Calculations on γ-Mg2SiO4 with DFT-r2SCAN yield a cell length a of 8.052 angstrom, a density ρ of 3.580 g/cm3, a mean nearest-neighbor separation of 1.778 angstrom and a mean interatomic distance between silicon and its 4 nearest neighbouring atoms of 1.665 angstrom. Measurements on it find a = 8.071 Å (ringwoodite) and a density of 3.56 g/cm³ (spinel, 298 K).
Calculations on LaAuGa6 [#123] with DFT-PBEsol yield a volume per atom of 19.3 Å³/atom.
With SevenNet-0 (machine-learned potential), we obtain for Ba2CaF6 [#71] an incompressibility of 55 GPa.
With DFT-PBEsol, we obtain for SiC [C2/m] (-1.2% uniaxial strain along [100]) a volume per atom of 10.6 Å³/atom. Experiment gives unstrained SiC (27-layer polytype, R3m) a volume of 10.34 Å³/atom (diffraction).